Computed values

Compound  Symmetry  Functional  Remark  ΔH$_{f}$ [eV atom⁻¹]  measured
PbSiCSn  P3m1  PBEsol  -  0.63  -
Mg$_{4}$Hg$_{3}$O$_{7}$  R-3m  PBE  -  -1.51  -
ScIn3O6  Cm  MACE-MPA-0 (machine-learned potential)  -  -2.15  -
TiNbSi$_{2}$  Pmm2  PET-OMat-S (machine-learned potential)  -  -0.44  -
CrTi$_{2}$VC$_{4}$  C2/m  MACE-MPA-0 (machine-learned potential)  -  -0.59  -
Sn3GeO4  Cm  LDA  -  -1.22  -
Hg6S3Se2Te  Cm  PBE  doubtful: it includes the strain energy of another functional's geometry  -0.17  -
ZrGeO4  C2/m  MACE-MPA-0 (machine-learned potential)  -  -2.59  -
HfMoSe4  P2/m  PBE+D3(BJ)  -  -0.82  -
W2GeSiO8  C2/m  LAK  -  -2.14  -
PbTiO$_{2}$S  P4/mmm  LAK  -  -2.00  -
SbAlSe$_{2}$Te  R3m  LDA  -  -0.38  -
B$_{2}$NP  P3m1  PBE  -  -0.23  -
GST  R3m  rev-vdW-DF2  -  -0.10  Ge2Sb2Te5 (layered tetradymite-like, P-3m1): formation enthalpy -96.16 kJ/mol (298 K, silver-saturated, extrapolated from 455-505 K, EMF of galvanic cells)
YScAl$_{2}$N$_{4}$  P2/m  PBE  doubtful: it includes the strain energy of another functional's geometry  -1.39  -
HfZrN$_{2}$  P-6m2  PET-MAD-S 1.6 (machine-learned potential)  -  -1.95  -
CsCl-type ScAg  -  vdW-DF-C09  -  -0.32  formation enthalpy -0.272 eV/atom
Hf2ZrTiO8  Cmmm  r²SCAN+rVV10  doubtful: it includes the strain energy of another functional's geometry  -3.76  -
CdPbTe2  P3m1  RPBE  -  -0.41  -
W$_{2}$RuIrO$_{8}$  Cmm2  r²SCAN  -  -1.64  -
Na$_{4}$In$_{2}$SbAs  P4/mmm  PBEsol  -  -0.18  -
CuMnSe$_{2}$O$_{6}$  P2$_{1}$/c  PBE+U  -  -1.33  -
SnGeC$_{6}$  P-42m  PET-OMat-S (machine-learned potential)  -  1.19  -
SnWS2Se2  P3m1  LDA  doubtful: it includes the strain energy of another functional's geometry  -0.35  -
YSc$_{4}$GaN$_{6}$  P4mm  rSCAN  doubtful: it includes the strain energy of another functional's geometry  -1.75  -
SrMgI$_{4}$  R-3m  PET-MAD-S 1.6 (machine-learned potential)  -  -1.51  -
Si5C3Ge2  R3m  PBE  doubtful: it includes the strain energy of another functional's geometry  0.44  -
MoCoGe  P-62m  PET-OMat-S (machine-learned potential)  -  -0.11  -
Fe$_{4}$Ni$_{8}$As$_{5}$  C2/m  PBE  -  -0.14  -
SbBr$_{4}$  Cmmm  PBE  doubtful: it includes the strain energy of another functional's geometry  -0.63  -
fluorite zirconia  -  PBE  -  -3.39  ZrO2 (phase not stated): formation enthalpy -1101.3 kJ/mol (298 K)
HfZr$_{3}$Si$_{4}$O$_{4}$  I4mm  PBEsol  -  -1.90  -